DFT results

Compound; Symmetry; System; Functional; Remark; Result; lab value
Pt3Fe2(100) surface; Fdd2, orthorhombic; film thickness 4.6 Å; HSE06 hybrid DFT; -; work function φ 5.26 eV; -
BiTeS(110) surface; C2/m, monoclinic; film thickness 4.1 Å; optPBE-vdW; -; surface energy 0.31 J m⁻²; -
ordered PtSe1.8Te0.2; P1, triclinic; iron replacing platinum (site 5 of 5), 1-in-10 replacement; r2SCAN meta-GGA; doubtful: it includes the strain energy of another functional's geometry; substitution energy 0.91 eV; -
AlGa5As3Sb3; Cm, monoclinic; tellurium replacing arsenic (site 3 of 3), 1-in-9 replacement; r2SCAN meta-GGA; doubtful; substitution energy 0.96 eV; -
ScY2N3(010) surface; Immm, orthorhombic; film thickness 9.5 Å; HISS; -; electron affinity 2.28 eV; -
Au2AgSn; P4/mmm; neutral Au vacancy, 32-atom cell, from the pure elements; vdW-DF-cx; doubtful: it includes the strain energy of another functional's geometry; formation enthalpy 1.00 eV; -
BaYPt2; P4/mmm; (110) surface, 7.5 Å film; MS-PBEl; doubtful; D(E) averaged from about 0.2 eV below to about 0.2 eV above EF 0.541 states/eV per atom; -
As2O3; -; germanium replacing arsenic (site 2 of 2) in a sheet, 1-in-8 replacement; HSE06 hybrid DFT; -; "lattice constant a 4.694 angstrom; unit-cell parameter b 8.318 angstrom; geometric thickness (center to center of the outermost atoms) 2.162 angstrom; mean dopant-site bond length (CN = 3) 1.786 angstrom; ΔA_atom/A_atom 1.062 %"; -
AuSr2N(11-20) surface; R3m, rhombohedral; film thickness 5.7 Å; PET-OMat-S (machine-learned potential); -; surface energy 0.63 J m⁻²; -
tetragonal TiSrO3; -; neutral strontium on the titanium site, 40 atoms per supercell; HSE06 hybrid DFT; doubtful: the cell isn't fully relaxed; "calculated maximum gap around the Fermi energy 2.479 eV; calculated highest occupied to lowest unoccupied eigenvalue gap 2.479 eV; total spin moment per cell 2 μB; largest local magnetic moment (spin contribution) 0.489 μB"; undoped TiSrO3 (perovskite, I4/mcm): band gap 3.26 eV (single crystal, 3 K, optical absorption)
Ni3PtSi5; P3m1, trigonal; indium replacing silicon (site 5 of 5), 1-in-20 replacement; r²SCAN+SOC; -; substitution energy 1.47 eV; -
RuIrCo4; Amm2; (010) surface, 5.2 Å film; HSE06 hybrid DFT; doubtful; work function φ 4.34 eV; -
Ru2Zr3Mg; P4/mmm, tetragonal; -; PET-MAD-S 1.6 (machine-learned potential); -; average volume per atom 19.1 Å^3/atom; -
CsHF; C2/m, monoclinic; oxygen replacing fluorine, 1-in-8 replacement; HSE06 hybrid DFT; -; "calculated maximum gap around the Fermi energy 5.339 eV; calculated highest occupied to lowest unoccupied eigenvalue gap 0.441 eV; total spin moment per cell 1 μB; largest local magnetic moment (spin contribution) 0.024 μB"; -
MnInF3(100) surface; C2/m, monoclinic; film thickness 16.2 Å; HSE06 hybrid DFT; not the ground state; electron affinity 2.58 eV; -
ZnNi3Ta2; P63/mmc, hexagonal; tungsten replacing tantalum, 1-in-12 replacement; GGA-PBEsol; -; substitution energy 0.59 eV; -
Ti2ZrN3; P-3m1, trigonal; carbon replacing nitrogen (site 2 of 4), 1-in-24 replacement; r²SCAN+D3(BJ)-ATM; -; D(E) averaged from about 0.4 eV below to about 0.4 eV above EF 0.370 states/eV per atom; -
AgV4Te8(001) surface; F-43m, cubic; film thickness 5.4 Å; DFT-LDA; doubtful: it includes the strain energy of another functional's geometry; surface energy 0.54 J m⁻²; -
ordered Fe3Sn0.5Si0.5; P4/mmm, tetragonal; manganese replacing iron (8-fold site), 1-in-24 replacement; GGA-PBEsol; -; substitution energy 0.14 eV; -
TaMo4CN4; P3m1; neutral Mo vacancy (site 4 of 4), 40-atom cell, from the pure elements; r²SCAN+D3(BJ); -; formation enthalpy 3.42 eV; -
Li2O(110) surface; P42/mnm, tetragonal; film thickness 9.1 Å; GGA-PBEsol; -; electron affinity 1.12 eV; -
Sn3Sb4; C2/m, monoclinic; gallium replacing tin (site 1 of 3), 1-in-18 replacement; r2SCAN meta-GGA; -; D(E) averaged from about 0.4 eV below to about 0.4 eV above EF 0.330 states/eV per atom; -
Mo3W2TaC3; Cm, monoclinic; neutral carbon vacancy (next to 2 Mo, 2 Ta and 2 W), 27 atoms per supercell; r2SCAN meta-GGA; -; D(E) averaged from about 0.4 eV below to about 0.4 eV above EF 0.441 states/eV per atom; -
Ga4RhRu2Sc; R-3m, rhombohedral; aluminum replacing gallium (next to 6 Ga, 3 Rh, 4 Ru and 1 Sc), 1-in-16 replacement; r2SCAN meta-GGA; -; "lattice constant a 4.293 angstrom; cell length c 21.76 angstrom; mean dopant-site bond length (CN = 14) 2.795 angstrom; volume change per atom -0.006 %"; -